Computed values

Cs2MnF4 in No. 139; r2SCAN+U; maximum local magnetic moment 4.23 Bohr magnetons; saturation magnetization 0.00 T; FM stabilisation energy against the most favourable competing order -17 meV per magnetic atom
LiSrAlSb2 in No. 10; DFT (PBE); mean atomic volume 28.3 Å³ per atom
Na2Bi2Ga2O7 in No. 147; DFT (r2SCAN); total magnetic moment per atom 0.00 Bohr magnetons per atom
BiBO3 in No. 160; hybrid DFT (HSE06); calculated direct band gap 4.76 eV
Li2Si2O5 in I222; DFT (r2SCAN); formation energy from the elements -2.77 eV/atom [observed: Li2Si2O5 (phase not stated): formation enthalpy = -2560.9 kJ/mol (single crystal, 298.15 K, solution calorimetry)]
Cs3SbO3 in No. 198; HSEsol; mean atomic volume 26.8 Å³ per atom [observed: volume = 27.24 Å³/atom (293 K, diffraction)]
Ba2Bi in No. 139; DFT (r2SCAN); density 5.89 g/cm³; energy above the convex hull of competing phases 23 meV/atom; atomisation energy per atom 3.11 eV/atom; N(E_F) 0.40 per eV per atom
Hf3Ta5V16 in P-43m; DFT (r2SCAN); shear modulus 18 GPa; Young's modulus 53 GPa
MnNi2Zn2 in No. 83; DFT (r2SCAN); maximum local magnetic moment 3.67 Bohr magnetons; saturation magnetization 0.73 T; abs(P(E_F)) 0.0 %; FM stabilisation energy against the most favourable competing order 54 meV per magnetic atom
Hf2TeBr6 in No. 2; r2SCAN+rVV10; formation energy from the elements -1.44 eV/atom
Cr2(CN2)3 in No. 12; r2SCAN+rVV10; total magnetic moment per atom 0.00 Bohr magnetons per atom
KAl2S2I3 in No. 2, without spin polarization; DFT (PBE); mean atomic volume 49.2 Å³ per atom
LuCuS2 in No. 166; r2SCAN+rVV10; formation energy from the elements -1.42 eV/atom
LiBiMo2O8 in I-4; hybrid DFT (HSE06); calculated E_gap 3.44 eV
Mg3Fe3O8 in R-3m; r2SCAN+U; density 4.19 g/cm³; energy above the convex hull of competing phases 52 meV/atom; N(E_F) 0.18 per eV per atom
Fe4RhPd3 in C2/m; DFT (r2SCAN); formation energy from the elements -0.12 eV/atom
Cs2RbMnCl6 in No. 87; r2SCAN+rVV10; density 3.26 g/cm³; energy above the convex hull of competing phases 26 meV/atom; atomisation energy per atom 3.38 eV/atom
fcc NiH; DFT (r2SCAN); calculated E_gap 0.00 eV
CsPb in Pm-3m; DFT (PBE); formation energy from the elements 0.59 eV/atom
Nb4AlC3 MAX phase; DFT (r2SCAN); total magnetic moment per atom 0.00 Bohr magnetons per atom
α-LiAlO2 in R-3m; DFT (r2SCAN); density 3.43 g/cm³; energy above the convex hull of competing phases -86 meV/atom; atomisation energy per atom 5.68 eV/atom [observed: density = 3.401 g/cm³ (α)]
Ta7V2O9 in No. 123; DFT (PBE); density 11.45 g/cm³; energy above the convex hull of competing phases 41 meV/atom; atomisation energy per atom 7.29 eV/atom; N(E_F) 0.45 per eV per atom
NaLa2TaO6 in R3; r2SCANh; calculated E_gap 5.65 eV
ZrBe5 in No. 191, without spin polarization; DFT (r2SCAN); density 3.63 g/cm³; atomisation energy per atom 4.38 eV/atom; N(E_F) 0.27 per eV per atom [observed: ZrBe5 (P6/mmm): density = 3.598 g/cm³ (X-ray density)]
CrTeBr in No. 156; r2SCAN+rVV10 (remark: the magnetic order is undecided); total magnetic moment per atom 1.00 Bohr magnetons per atom
Cs2NaTiF6 in No. 225; DFT (r2SCAN); shear modulus 18.4 GPa; Young's modulus 48 GPa
CsTaCl6 in No. 148; r2SCAN+rVV10; mean atomic volume 28.2 Å³ per atom
LiNiMn2F7 in P-1; r2SCAN+U; calculated E_gap 3.53 eV
MgSiTe3 in C2/m; hybrid DFT (HSE06); calculated direct band gap 1.50 eV
Cu2Al3AsSe4 in No. 119; DFT (r2SCAN); mean atomic volume 21.8 Å³ per atom
Mg3As2Cl12 in No. 143; r2SCAN+rVV10; formation energy from the elements -1.59 eV/atom
Lu3SbF12 in No. 6; r2SCAN with spin-orbit coupling; valence-band-edge spin splitting calculated with r²SCAN 3 meV; r2SCAN Rashba coefficient α_R at the valence band maximum 0.03 eV Å; r2SCAN spin splitting at the conduction band minimum 118 meV; Rashba coupling strength α_R at the bottom of the conduction band in r2SCAN 0.37 eV Å; fraction of the CBM spin texture along a single axis (r2SCAN) 69 %